the polar Pca2₁ phase of ZrO2 with 6.25 cat.% Sc and 6.25 cat.% Ta (stress-free, one quasi-random Zr28Sc2Ta2O64 cell) was studied in PBEsol (remark: not checked against measurements), where its lattice constant a equals 5.245 Å, its lattice constant b equals 5.035 Å and its lattice constant c equals 5.058 Å.
Within r2SCAN+rVV10, rock-salt AlN co-doped with 25 at.% Mg and 25 at.% Zr (cation basis) (stress-free, one quasi-random Al24Mg12Zr12N48 cell) (remark: not checked against measurements) is found to have a lattice constant a of 4.292 Å.
Within r2SCAN+rVV10, wz-GaN with a cation-site Lu concentration of 8.33% (stress-free, one quasi-random Ga44Lu4N48 cell) (remark: not checked against measurements) is found to have a lattice constant a of 3.221 Å and a lattice constant c of 5.204 Å.
Within r2SCAN+rVV10, zinc blende Al0.83Sc0.17N with Gd on 12.5% of the cation sites (stress-free, one quasi-random Al34Sc8Gd6N48 cell) (remark: not checked against measurements) is found to have a lattice constant a of 4.563 Å.
L21 AgAuZn2 was studied in r2SCAN, where its lattice constant a equals 6.2844 Å. When AgAuZn2 (Fm-3m) is measured, a = 6.296 Å (diffraction).
Within r2SCAN, Be-Ge co-doped wurtzite GaN with 8.33% Be and 8.33% Ge on the cation sites (stress-free, one quasi-random Ga40Be4Ge4N48 cell) (remark: not checked against measurements) is found to have a lattice constant a of 3.152 Å and a lattice constant c of 5.134 Å.
Hf0.5Zr0.5O2:Y (Pca2₁, 6.25% cation-site substitution, 1.56% of O sites vacant for charge balance) ((111) film at +3% biaxial strain, one quasi-random Hf15Zr15Y2O63 cell) was studied in PBEsol (remark: not checked against measurements), where its lattice constant a equals 5.312 Å, its lattice constant b equals 5.118 Å and its lattice constant c equals 5.128 Å.
Within LDA, sphalerite-structure GaN:(Sr,Sn) with 8.33 at.% Sr and 8.33 at.% Sn relative to all cations (stress-free, one quasi-random Ga40Sr4Sn4N48 cell) (remark: not checked against measurements) is found to have a lattice constant a of 4.572 Å.